DFT results

Mn8FeGe7N16 (P-4), double counting: fixed, bands: r2scan, kelvin: 900 by r2SCAN+DMFT at 900 K with a fixed double counting -> resistivity's change with a tenth of the assumed scattering rate 21 %, paramagnet's power factor at 900 K by DMFT 0.0 μW/(cm K²), paramagnet's electronic thermal conductivity at 900 K by DMFT 0.9 W/(m K)
MgMo₆O₁₂ (R-3, rhombohedral) by r2SCAN -> net moment 0.00 μB per atom
LiCa₇Y₂BiS₄F₁₆ (I4mm, tetragonal), (001) slab by r2SCAN+rVV10 -> surface energy 0.26 J/m²
Ag₆Ge₄Si₆P₁₂S (I-43m, cubic) by r2SCAN -> net moment 0.00 μB per atom
Tl₂TeO₆ (P321, trigonal), temperature: 300, grain: 50 by Boltzmann equation in PET-MAD, on a structure that the potential relaxed and DFT didn't -> share of the lattice thermal conductivity that is tunnelling between modes at 300 K by the Boltzmann equation in a learned potential 13.05 %, share of the heat-carrying phonons' scattering that is by four-phonon collisions at 300 K by the Boltzmann equation in a learned potential 5.0 %, free path beyond which half of the heat is carried at 300 K by the Boltzmann equation in a learned potential 31.9 nm, lattice thermal conductivity along a at 300 K by the Boltzmann equation in a learned potential 2.46 W/(m K), lattice thermal conductivity along b at 300 K by the Boltzmann equation in a learned potential 2.46 W/(m K), lattice thermal conductivity along c at 300 K by the Boltzmann equation in a learned potential 2.87 W/(m K)
Dy2Al2TeSe5 (Amm2) by r2SCAN+D4 -> volume 22.4 Å³ per atom
GeNb₉O₉Cl₂₀F (Cm, monoclinic) by r2SCAN -> calculated least direct gap 1.09 eV
BaBe₂P₂ (P-3m1, trigonal), temperature: 300, grain: 50 by Boltzmann equation in PET-MAD, on a structure that the potential relaxed and DFT didn't -> mean lattice thermal conductivity in grains of 50 nm at 300 K by the Boltzmann equation in a learned potential 5.77 W/(m K)
α-cobalt(II) metavanadate (C2/m, monoclinic) by r2SCAN+U -> volume 11.2 Å³ per atom [lab value: CoV2O6 (C2): volume = 11.12 Å³/atom (diffraction)]
Ti4TaN5 (I4/m) by r2SCAN -> resistivity at 300 K 23.7 μΩ cm
NdCrTeO₆ (P-31c, trigonal) by r2SCAN+U (remark: 4f levels left out) -> calculated least direct gap 3.24 eV
GaCrF₆ (R-3, rhombohedral), temperature: 300, mass of: Ga, mass: 27.0 by Boltzmann equation in the hybrid HSE06, with Ga's mass set to 27 (remark: without scattering by spins) -> lattice thermal conductivity along b at 300 K by the Boltzmann equation in HSE06, with one element's mass changed 8.37 W/(m K), lattice thermal conductivity along c at 300 K by the Boltzmann equation in HSE06, with one element's mass changed 12.59 W/(m K)
Cd₃Ga₂Ti₃O₁₂ (P1, triclinic) by r2SCANh -> calculated least direct gap 3.98 eV, calculated band gap with spin-orbit coupling 3.96 eV, density 6.34 g/cm³, energy above competing phases 80 meV/atom
Li2O (Pnma) by harmonic phonons in HSE06 (as a correction to r2SCAN's) -> root-mean-square displacement of O along one axis at 298 K by HSE06 0.084 Å, mean frequency of O's phonons by HSE06 372 cm⁻¹
lanthanum platinum borocarbide (I4/mmm, tetragonal) by r2SCAN -> density 11.53 g/cm³, energy above competing phases 20 meV/atom, cohesive energy 6.60 eV/atom, states at Fermi level 0.34 per eV per atom
InBi₃Sb₆ (R-3m, rhombohedral) by r2SCAN+rVV10 -> energy of formation 0.04 eV per atom
LiLu₂AgMg₈S₁₂ (P1, triclinic) by r2SCAN -> volume 18.4 Å³ per atom
zirconium orthogermanate (I4₁/amd, tetragonal) by r2SCAN -> energy of formation -2.78 eV per atom
TaNb₆Al (Pm-3, cubic), (111) slab by r2SCAN -> work function 3.84 eV
beta-MoGe2 (I4/mmm) by PBEsol -> volume 14.8 Å³ per atom [lab value: MoGe2 (Pnma): volume = 15.65 Å³/atom (diffraction)]
orthorhombic lutetium tungstate by r2SCAN -> shear modulus 20 GPa, Young's modulus 50 GPa
Ca₂LaBiGe₂O₉ (P2₁/c, monoclinic) by r2SCAN -> density 5.24 g/cm³, energy above competing phases 28 meV/atom, cohesive energy 5.42 eV/atom
TiTa₃O₆ (R-3, rhombohedral), temperature: 300, grain: 50 by r2SCAN+U -> lattice thermal conductivity along c at 300 K by the Boltzmann equation in r2SCAN+U 13.50 W/(m K), share of the lattice thermal conductivity in r2SCAN+U at 300 K that is left in grains of 50 nm 33 %
Nd₇Ru₈O₂₄ (Pm, monoclinic), double counting: fixed, bands: r2scan, kelvin: 600 by r2SCAN+DMFT at 600 K with a fixed double counting -> resistivity's change with a tenth of the assumed scattering rate 27 %, paramagnet's electronic thermal conductivity at 600 K by DMFT 3.4 W/(m K)